According to DFT-r2SCAN, CsCl-type AgY (NM calculation) has an atomic volume of 23.8 Å³ per atom. Measurements on AgY (Pm-3m) find a volume of 23.52 Å³/atom (diffraction).
At the r²SCAN+rVV10 level, SiSeS in Pmmn shows an atomic volume of 22.7 Å³ per atom.
At the DFT-r2SCAN level, Nb2FeOsSb2 in P-4m2 shows an atomic volume of 18.7 Å³ per atom.
At the DFT-r2SCAN level, β-ruthenium tetraphosphide shows an atomic volume of 15.6 Å³ per atom. Measurements on it find a volume of 15.44 Å³/atom (diffraction).
According to DFT-r2SCAN, cubic HgPtMg$_2$ in Fm$\bar{3}$m has an atomic volume of 17.5 Å³ per atom.
At the optB86b-vdW level, rhombohedral Sn$_2$As$_3$ in R$\bar{3}$m shows an atomic volume of 23.6 Å³ per atom.
According to r²SCAN+U, rhombohedral MnCo$_2$MgO$_6$ in R3 has an atomic volume of 9.0 Å³ per atom.
According to r²SCAN+rVV10, cubic In$_4$ZnPd$_3$ in Im$\bar{3}$m has an atomic volume of 17.5 Å³ per atom.